{"formula": "TiNbCo₄", "sg": "#51", "case": "(2,2) superlattice", "xc": "r²SCAN", "remark": "doubtful", "density of states N(E) averaged over approximately EF ± 0.4 eV [states/eV per atom]": 1.095, "spin polarization near the Fermi level [%]": -9.41, "maximum site-projected spin moment [μB]": 1.561}
{"formula": "CdZn₂BiSb", "sg": "#156", "case": "(1,1) superlattice", "xc": "r²SCAN", "formation enthalpy [eV atom⁻¹]": 0.0}
{"formula": "MoPdCo₂Ge₂", "sg": "#99", "xc": "optB88-vdW", "remark": "doubtful: it includes the strain energy of another functional's geometry", "formation enthalpy [eV atom⁻¹]": -0.1}
{"formula": "BaSrMg6Ag4", "sg": "Pmmm", "case": "1 + 1 superlattice", "xc": "r²SCAN", "atomic volume [Å3/atom]": 25}
{"formula": "Ta2Nb2C3", "sg": "R-3m", "case": "2 + 2 superlattice", "xc": "r²SCAN", "atomic volume [Å3/atom]": 12}
{"formula": "LaRhBC", "sg": "P4/nmm", "xc": "vdW-DF-cx", "density of states N(E) averaged over approximately EF ± 0.4 eV [states/eV per atom]": 0.641}
{"formula": "TiVB₂", "sg": "#26", "case": "(1,1) superlattice", "xc": "r²SCAN", "average nearest-neighbor distance around V (CN = 7) [Å]": 2.306}
{"formula": "Mg₂SeS", "sg": "#26", "case": "(1,1) superlattice", "xc": "HSE", "computed bandgap [eV]": 4.0}
{"formula": "ZrNbVMn", "sg": "#123", "case": "(1,1) superlattice", "xc": "GGA-PBEsol", "density of states N(E) averaged over approximately EF ± 0.4 eV [states/eV per atom]": 0.993}
{"formula": "Ge2STe", "sg": "Pm", "xc": "HSE", "remark": "doubtful", "refractive index at 589 nm": 4.165}
{"formula": "SrZnPF", "sg": "#129", "xc": "mBEEF", "photon energy at which the absorption coefficient reaches 10 μm⁻¹ [eV]": 3.238, "R at 589 nm [%]": 22.67, "refractive index at 589 nm": 2.818, "absorption index k at 589 nm": 0.007, "refractive index at 193 nm": 0.882, "absorption index k at 193 nm": 2.272}
{"formula": "MoPt2Pd2", "sg": "C2/m", "xc": "MACE-MPA-0 (machine-learned potential)", "VRH shear modulus G [GPa]": 98.29, "polycrystalline Young's modulus (Hill) [GPa]": 260.1, "maximum zone-centre vibrational frequency of the computational cell [1/cm]": 194.5, "Poisson's ratio (Voigt–Reuss–Hill average)": 0.323, "longitudinal wave speed cL in a polycrystal [km/s]": 4.983, "isotropic aggregate VS [km/s]": 2.547}
{"formula": "rutile SnO2", "sg": "P42/mnm", "xc": "HSE", "computed bandgap [eV]": 2.9, "observed": "band gap 3.8 eV (rutile, powder, UV-vis-NIR diffuse reflectance)"}
{"formula": "SnHgSe2", "case": "sheet, two layers, turned 180°, Se over Sn", "xc": "PET-OMat-S+D3(BJ) (machine-learned potential)", "adhesion energy between the two layers [J m-2]": 0.325}
{"formula": "Fe₂CoAl₄", "sg": "#139", "xc": "GGA-PBEsol", "atomic volume [Å3/atom]": 13}
{"formula": "Fe₂CoPt₂Ni", "sg": "#99", "xc": "GGA-PBEsol", "lattice parameter a [Å]": 2.636, "lattice parameter c [Å]": 10.79, "calculated density [g cm⁻³]": 13.73, "average nearest-neighbour interatomic distance [Å]": 2.550, "average nearest-neighbor distance around Co (CN = 12) [Å]": 2.571}